{"compound": "TiRhAl2", "space_group": "P4/mmm, #123", "method": "r2SCAN meta-GGA", "formation energy [eV/atom]": -0.69}
{"compound": "Al4P3N", "space_group": "R3m, #160", "method": "DFT (PBEsol)", "formation energy [eV/atom]": -0.56}
{"compound": "ordered LiI0.25Br0.75", "space_group": "Pm-3m, #221", "method": "r2SCAN meta-GGA", "remark": "doubtful: it includes the strain energy of another functional's geometry", "formation energy [eV/atom]": -1.72}
{"compound": "MgGeN2", "space_group": "R3m, #160", "method": "DFT (PBE)", "formation energy [eV/atom]": -0.35}
{"compound": "α-NbPd3", "method": "r2SCAN meta-GGA", "formation energy [eV/atom]": -0.45}
{"compound": "CuAg3I4", "space_group": "P-43m, #215", "method": "DFT (PBE)", "formation energy [eV/atom]": -0.33}
{"compound": "HfZr2C2N", "space_group": "P3m1, #156", "method": "r2SCAN meta-GGA", "formation energy [eV/atom]": -1.42}
{"compound": "NaNCO", "space_group": "R3m, #160", "method": "DFT-LDA", "formation energy [eV/atom]": -1.14, "experiment": "formation enthalpy -1.05 eV/atom (298.15 K, critically evaluated thermochemical data)"}
{"compound": "ordered Si0.5Ge0.5", "space_group": "Imm2, #44", "method": "WC", "formation energy [eV/atom]": 0.12}
{"compound": "AgMo3", "space_group": "Pm-3m, #221", "method": "TPSS", "formation energy [eV/atom]": 0.40}
{"compound": "AuIn2Sn", "space_group": "P-6m2, #187", "method": "DFT (PBE)", "formation energy [eV/atom]": -0.03}
{"compound": "Nb2SiAs", "space_group": "P63/mmc", "method": "PET-OMAD-S (machine-learned potential)", "formation energy [eV/atom]": -0.51}
{"compound": "NbRuPtTi", "space_group": "P4mm, #99", "method": "DFT-LDA", "formation energy [eV/atom]": -0.59}
{"compound": "Mg3PbSe4", "space_group": "Pm-3m, #221", "method": "PET-OMat-S (machine-learned potential)", "formation energy [eV/atom]": -0.96}
{"compound": "ZrCd2Al", "space_group": "Fm-3m, #225", "method": "AM05", "formation energy [eV/atom]": 0.11}
{"compound": "HfSiSe", "space_group": "P4/nmm", "method": "r2SCAN meta-GGA", "formation energy [eV/atom]": -1.10}
{"compound": "rock-salt MgS", "space_group": "Fm-3m, #225", "method": "PBE+D3(BJ)", "formation energy [eV/atom]": -1.62, "experiment": "formation enthalpy -346 kJ/mol (298.15 K)"}
{"compound": "Nb2CAs MAX phase", "space_group": "P63/mmc", "method": "MACE-MPA-0 (machine-learned potential)", "formation energy [eV/atom]": -0.65}
{"compound": "YInN2", "space_group": "P3m1", "method": "DFT (PBE)", "remark": "doubtful: it includes the strain energy of another functional's geometry", "formation energy [eV/atom]": -0.69}
{"compound": "VWN", "space_group": "P4/nmm, #129", "method": "DFT-LDA", "remark": "doubtful: it includes the strain energy of another functional's geometry", "formation energy [eV/atom]": -0.76}
{"compound": "NaCl-type LaSe", "method": "r2SCAN+rVV10", "formation energy [eV/atom]": -2.28, "experiment": "formation enthalpy -398.5 kJ/mol (298 K)"}
{"compound": "HfSiC2", "space_group": "P3m1", "method": "MACE-MPA-0 (machine-learned potential)", "remark": "doubtful: it relaxed to a cell whose proportions differ from the given one's by over 8%", "formation energy [eV/atom]": -0.08}
{"compound": "alpha-NaN3", "method": "WC", "formation energy [eV/atom]": -0.13, "experiment": "NaN3 (R-3m): formation enthalpy 21.7 kJ/mol (298.15 K)"}
{"compound": "LaRuGa", "space_group": "P4/nmm", "method": "DFT (PBEsol)", "formation energy [eV/atom]": -0.51}
{"compound": "Mg3Lu2Sc", "space_group": "P-3m1, #164", "method": "PET-OMAD-S (machine-learned potential)", "formation energy [eV/atom]": -0.01}
{"compound": "NiAgCu2", "space_group": "I4/mmm, #139", "method": "DFT (PBEsol)", "formation energy [eV/atom]": 0.13}
{"compound": "ordered Hf0.5Ti0.5N", "space_group": "P4/nmm, #129", "system": "(2,2) superlattice", "method": "DFT (PBE)", "formation energy [eV/atom]": -1.73}